First-principles data

| formula | symmetry | case | method | remark | result | observed |
|---|---|---|---|---|---|---|
| potassium peroxide | No. 64 | - | optB88-vdW | - | a-axis lattice constant 6.741 Å; b-axis length 6.960 Å; unit-cell edge length c 6.413 Å | a = 6.736, b = 7.001, c = 6.479 Å (diffraction, on the paper's own axes) |
| calcite-type zinc carbonate | - | - | rVV10 | - | a-axis lattice constant 4.719 Å; unit-cell edge length c 15.113 Å | a = 4.653, c = 15.026 Å (smithsonite) |
| berthierite (FeSb<sub>2</sub>S<sub>4</sub>) | No. 62 | - | LAK | in its own antiferromagnetic order | magnetic moment 0.0 Bohr magnetons per atom | - |
| In<sub>3</sub>Gd | No. 221 | - | DFT (LDA) | - | formation energy -0.5 eV atom⁻¹ | - |
| celestine (strontium sulfate) | No. 62 | - | RPBE | of the electrons alone, at long wavelengths | refractive index (RI) 1.63; birefringence 0.00855 | refractive index 1.622 (celestine), size of the birefringence 0.009 (celestine, at 589 nm, gamma minus alpha) |
| Pb<sub>2</sub>V<sub>2</sub>O<sub>11</sub>Se<sub>2</sub> | No. 2 | based on the r2SCAN crystal structure | B3LYP | - | computed band gap E<sub>g</sub> 4.0 eV | Pb2V2O11Se2 (triclinic): band gap 2.39 eV |
| strontium copper oxychloride | No. 139 | based on the r2SCAN crystal structure | DFT-HSE06 | on the structure from r²SCAN, of the electrons alone, at long wavelengths | refractive index (RI) 1.93; birefringence 0.141 | - |
| 2H-tin disulfide | - | geometry optimized at the r²SCAN+rVV10 level | TASK | - | computed band gap E<sub>g</sub> 2.2 eV | band gap 2.22 eV (single crystal, n-type, grown by chlorine vapor transport) |
| Heusler GaVCo<sub>2</sub> | - | - | HSEsol | - | a-axis lattice constant 5.693 Å | a = 5.783 Å (L2_1 cubic full Heusler, 300 K, powder XRD) |
| cubic perovskite potassium niobate | - | - | revPBE+D3 | - | atomic volume 13 Å³ per atom | KNbO3 (P4mm): volume 12.98 Å³/atom (diffraction) |
| NbNi3 | Pmmn | - | vdW-DF-cx | - | atomic volume 12 Å³ per atom | volume 12.32 Å³/atom (diffraction) |
| Pb<sub>2</sub>Pd | No. 140 | - | r2SCAN+D4 | - | formation energy -0.2 eV atom⁻¹ | - |